Computed values

[GGA-PBE] ZrGa2BaO6 [P4/mmm]: electron effective mass = 0.63 electron masses
[GGA-PBE] ZrCrN2 [P4/mmm], on the lattice of ZrTiN2: density of states within about 0.2 eV of the Fermi level = 0.354 states/eV per atom, mean Fermi velocity = 5.763 10⁵ m/s, spin polarisation near the Fermi level = 19.42 %, largest spin moment on one atom = 2.648 μB
[GGA-PBEsol] TaSSe, two-dimensional (2D) nanosheet, ε_biax = +4% in plane: calculated band gap = 0.00 eV
[revPBE] B2 AlNi [Pm-3m], (001) plane strained biaxially by +1.5%: volume = 12.5 Å³ per atom; vs expt.: unstrained AlNi (Pm-3m): volume 11.96 Å³/atom (diffraction)